First-principles data

Q: What does PBE give for AuCuSn2 in P-3m1 (-0.8% isotropic strain within the (0001) plane)?
A: The volume per atom is 21.2 Å³/atom.

Task: estimate the PBE result for MnP-type platinum silicide.
Answer: a-axis lattice constant 5.661 Å, cell length b 3.635 Å, c-axis length 5.995 Å, mass density 12.02 g/cm^3, mean distance to the closest neighbouring atom 2.443 Å and shortest bond length from Si to its first coordination sphere 2.443 Å
As measured, PtSi (Pnma) has a = 5.61, b = 3.6, c = 5.95 Å (powder, X-ray diffraction, on the paper's own axes) and a density of 12.394 g/cm³ (MnP type, X-ray density).

Task: estimate the r²SCAN result for HfTi5N6 in P-1 (-2.4% isotropic strain within the (100) plane).
Answer: a-axis lattice constant 2.963 Å, cell length b 5.923 Å, c-axis length 6.846 Å, mass density 7.286 g/cm^3, mean distance to the closest neighbouring atom 2.078 Å and shortest bond length from Hf to its first coordination sphere 2.134 Å

Task: estimate the PET-OMat-S (machine-learned potential) result for cubic Laves phase yttrium dialuminide.
Answer: shear modulus (VRH average) 61.52 GPa, VRH-averaged elastic modulus E 145.0 GPa, C11 163.8 GPa, C12 30.89 GPa, C44 58.43 GPa and polycrystalline Poisson's ratio ν (Hill average) 0.179
In the lab, it shows a C11 of 171 GPa.